Computed values

| compound | symmetry | case | observed | method | remark | result |
|---|---|---|---|---|---|---|
| tetragonal AsLiN4NaP | #82 | uniaxial strain ∥ [001]: +1.5% | - | PET-OMAD-S (machine-learned potential) | - | mean atomic volume 11.1 A^3/atom |
| cubic perovskite LaO3Ti | - | - | volume 12.05 Å³/atom (diffraction) | PBE | - | mean atomic volume 12.4 A^3/atom |
| monoclinic GeO6SiSn | #3 | - | - | PBEsol | - | lowest zone-center optical phonon frequency (negative if imaginary) -117.3 cm^-1 |
| rhombohedral Fe3InO6 | #146 | +1.5% isotropic strain within the (0001) plane | - | PBEsol | - | highest spin moment of any atom 3.773 Bohr magnetons; ⟨σ_∥⟩ (tension positive) 4.830 GPa |
| trigonal C2K2Pt | #164 | uniaxial strain ∥ [11-20]: +1% | - | r²SCAN | - | calculated VBM–CBM gap 1.05 eV |
| hexagonal AgCu2In2Ni | #187 | - | - | PBE | - | mean atomic volume 16.4 A^3/atom |
| tetragonal HfO6Sr2Zr | #87 | -1% isotropic strain within the (001) plane | - | HSE06@PBE | - | calculated minimum direct energy gap 5.765 eV |
| Ba3Cd2As4 | C2/m | +0.5% biaxial strain in the (100) plane | - | PBE | - | longest Ba–neighbour distance in the first coordination sphere 4.075 Å; (100) out-of-plane strain -0.272 % |
| orthorhombic CdGaInO4 | #74 | -2.25% isotropic strain within the (100) plane | - | PBE | - | harmonic mean of the directional hole effective masses 1.297 m0; total energy per atom referenced to zero strain 10.61 meV atom⁻¹; ⟨σ_∥⟩ (tension positive) -5.556 GPa |
| Tl2As2SnS6 | P-3 | - | optical gap 1.68 eV (at an unstated temperature, by diffuse reflectance) | GW (G₀W₀@PBE) | - | calculated VBM–CBM gap 1.68 eV |
| lonsdaleite Ge | - | +1.2% isotropic strain within the (0001) plane | unstrained Ge (Fd-3m): volume 22.64 Å³/atom (298 K, diffraction) | PET-MAD-S 1.6 (machine-learned potential) | - | mean atomic volume 23.5 A^3/atom |
| monoclinic PtSe4Ta | #10 | - | - | LDA | - | DOS near E_F (about ±0.2 eV) 0.545 states/eV per atom |
| tetragonal CsO12Os4Rb | #119 | - | - | SevenNet-0 (machine-learned potential) | doubtful | mean atomic volume 15.0 A^3/atom |
| monoclinic CdHg5Te6 | #5 | - | - | MACE-MPA-0 (machine-learned potential) | - | compression modulus 21 GPa |
| Bi2SeTe2 | - | freestanding sheet, biaxial in-plane strain ε = +1.6% | - | PBEsol+D3(BJ) | - | electron effective mass m* 0.09 m0 |
| tetragonal O6Pb2SnTi | #123 | - | - | PBEsol | - | harmonic mean of the directional hole effective masses 0.469 m0 |